## TaGa (Cmmm)
DFT (r2SCAN) results
volume: 16 Å³/atom

## CoB (Cmcm)
hybrid DFT (HSE06) results
volume: 7 Å³/atom
experiment: CoB (Pnma): volume 7.86 Å³/atom (diffraction)

## Ta3TiW4 (P4/mmm)
DFT (r2SCAN) results
volume: 17 Å³/atom

## Cu2Sb (Fm-3m)
SevenNet-l3i5 (machine-learned potential) results
volume: 19 Å³/atom
experiment: Cu2Sb (P4/nmm): volume 16.28 Å³/atom (diffraction)

## V6Pd2CuAu (Amm2)
vdW-DF2 results
volume: 15 Å³/atom

## CaSnTe2 (P4/mmm, No. 123)
HISS results
volume: 32 Å³/atom

## NaGaTe2 (I-42d, No. 122)
AM05 results
volume: 35 Å³/atom

## Pb2CdSnS4 (R-3m, No. 166)
BEEF-vdW results
volume: 26 Å³/atom

## Ca3Zn3BiSb2H3 (R3, No. 146)
DFT (LDA) results
volume: 19 Å³/atom

## Cd5S2SeTe2 (I-4m2, No. 119)
DFT (r2SCAN) results
volume: 30 Å³/atom

## ordered Hf0.25Zr0.75C (Cmmm, No. 65)
PET-OMat-S (machine-learned potential) results
volume: 13 Å³/atom

## TaVPt2Al2 (P-4m2, No. 115)
DFT (r2SCAN) results
volume: 18 Å³/atom

## RbCdClBr2 (P21/m), -0.75% biaxial strain in the (001) plane
PET-OMAD-S (machine-learned potential) results
volume: 32 Å³/atom

## Sn2Si2CGe3 (Cm, No. 8)
DFT (r2SCAN) results
volume: 21 Å³/atom

## RaSrBr4 (R-3m, No. 166)
DFT (r2SCAN) results
volume: 37 Å³/atom

## RhMn (R-3m, No. 166)
r2SCAN+rVV10 results
remark: not the ground state; doubtful
volume: 12 Å³/atom
experiment: RhMn (Pm-3m): volume 14.10 Å³/atom (diffraction)